Calculations on Ba4Si3O10 [I4/mmm] with SevenNet-0 (machine-learned potential) yield an average volume per atom of 12.6 A^3/atom.

With SevenNet-0 (machine-learned potential), we obtain for W<sub>4</sub>CuAgGa<sub>2</sub> [Pm] (+1.5% biaxial strain in the (001) plane) (remark: doubtful: it relaxed to a cell whose proportions differ from the given one's by over 8%) an E<sub>strained</sub> − E<sub>unstrained</sub> of 4.994 meV atom⁻¹ and an average in-plane normal stress (+ tensile, − compressive) of 3.268 GPa.

Calculations on ScSb5Te9 [P3m1] with rVV10 yield an average volume per atom of 33.6 A^3/atom.

Calculations on URhGa<sub>5</sub> [P4/mmm] (+0.8% uniaxial strain along [100]) with MACE-MPA-0 (machine-learned potential) (remark: without LO-TO splitting) yield an ω<sub>max</sub>(Γ) of 243 cm-1.

With DFT (r2SCAN), we obtain for VNbMoMn [P4<sub>2</sub>/mmc] (remark: doubtful: a missing or small moment may come from starting with too little spin, or none) an E<sub>form</sub> of 0.01 eV atom⁻¹.

With DFT (r2SCAN), we obtain for GePb<sub>2</sub>C<sub>2</sub>Sn [I-4m2] a mass density of 7.923 g/cm³, an avg. NN distance r<sub>NN</sub> of 2.359 Å, a length of lattice vector a of 3.688 Å, a c of 19.41 Å and a ⟨d⟩ from the Pb site to its 2 NNs of 2.315 Å.

With PET-OMAD-S (machine-learned potential), we obtain for BaC<sub>2</sub> [C2/c] an E<sub>form</sub> of 0.15 eV atom⁻¹. When BaC2 (I4/mmm) is measured, the formation enthalpy is -18 kcal/mol (298 K).

With DFT (PBEsol), we obtain for InAsS<sub>3</sub>Se [P1] (on the lattice of InPS3Se) a Debye characteristic temperature from elastic data of 186.2 K.

Calculations on WMoSSe3 [Pm] (+0.8% uniaxial strain along [010]) with MACE-MPA-0+D3(BJ) (machine-learned potential) yield an E<sub>strained</sub> − E<sub>unstrained</sub> of 0.772 meV atom⁻¹ and a σ<sub>uniaxial</sub> (tensile > 0) of 1.537 GPa.

With rVV10, we obtain for MnCo<sub>3</sub> [P-6m2] (remark: doubtful) a uniaxial magnetocrystalline anisotropy constant K<sub>u</sub> (positive for easy axis) of 0.198 MJ/m³, a local orbital moment on the most magnetic species of 0.064 Bohr magnetons, a Poisson's ratio (Voigt–Reuss–Hill average) of 0.272, a longitudinal wave speed c<sub>L</sub> in a polycrystal of 6.417 km/s, a S-wave velocity of the polycrystalline material of 3.590 km/s and a Debye characteristic temperature from elastic data of 537.9 K.

With MACE-MPA-0 (machine-learned potential), we obtain for TiMnIrSn [F-43m] a polycrystalline shear modulus in the Voigt-Reuss-Hill approximation of 44.84 GPa, a modulus of elasticity (Hill average) of 121.7 GPa, an elastic stiffness coefficient c<sub>11</sub> of 156.3 GPa, an elastic stiffness coefficient c<sub>12</sub> of 134.3 GPa, an elastic stiffness coefficient c<sub>44</sub> of 102.6 GPa and a Poisson's ratio (Voigt–Reuss–Hill average) of 0.357.

Calculations on K2Ti4O9 [C2/m] (+2.4% uniaxial strain along [010], other dimensions held) with hybrid DFT (HSE06) (remark: doubtful) yield a hole conductivity effective mass (directional harmonic mean) of 4.391 m_e.

Calculations on In<sub>2</sub>TiF<sub>6</sub> [P-3m1] (+0.8% uniaxial strain along [1-100]) with DFT (PBEsol) yield an E<sub>strained</sub> − E<sub>unstrained</sub> of -0.030 meV atom⁻¹ and a σ<sub>uniaxial</sub> (tensile > 0) of -0.062 GPa.

Calculations on InGeS<sub>3</sub> [C2/m] with SOGGA (remark: doubtful) yield a hole conductivity effective mass (directional harmonic mean) of 0.787 m_e.

Calculations on ScI<sub>3</sub> [P6<sub>3</sub>/m] with DFT (r2SCAN) (remark: without LO-TO splitting) yield an ω<sub>max</sub>(Γ) of 238 cm-1.

With DFT (PBEsol), we obtain for CuFeBi [P4/nmm] (+1.6% uniaxial strain along [001], other dimensions held) a total magnetic moment per atom of 0.81 μ_B/atom.

Calculations on Ga<sub>5</sub>PSb<sub>4</sub> [I-4] (at 3 GPa) with DFT (r2SCAN) yield an average volume per atom of 25.7 A^3/atom.

With v2-sregTM, we obtain for VNi<sub>2</sub>Si<sub>3</sub> [Ibam] an average DOS within approximately ±0.4 eV of the Fermi level of 0.545 states/eV per atom.

Calculations on W<sub>6</sub>SnPb [Pm-3] with DFT (PBEsol) yield an average volume per atom of 16.7 A^3/atom.

Calculations on AsF<sub>3</sub> [Ama2] with DD-RSH-CAM yield a calculated E<sub>g</sub> of 9.69 eV.

With r2SCAN+rVV10, we obtain for MnNb<sub>2</sub>S<sub>4</sub>Se<sub>2</sub> [P3m1] (spins alternating (0001) planes) (remark: doubtful: it includes the strain energy of another functional's geometry) a total energy relative to the ferromagnetically initialized calculation of -73.43 meV per Mn atom.

Calculations on Pb<sub>2</sub>MgZnS<sub>4</sub> [Pm] (on the lattice of Pb2MgZnSe4) with DFT (PBEsol) (remark: doubtful: a control may not isolate what it is meant to, or may not be quite as described) yield an electron effective mass m* of 0.53 m_e.

Calculations on TaV2Nb2Si10 [I4/mmm] (at 2.5 GPa) with DFT (LDA) yield an average DOS within approximately ±0.4 eV of the Fermi level of 0.380 states/eV per atom.

Calculations on L12 Pt<sub>3</sub>In [Pm-3m] (-0.8% uniaxial strain along [110]) with DFT (PBEsol) yield an average volume per atom of 15.9 A^3/atom. As measured, unstrained Pt3In (Pm-3m) has a volume of 15.86 Å³/atom (diffraction).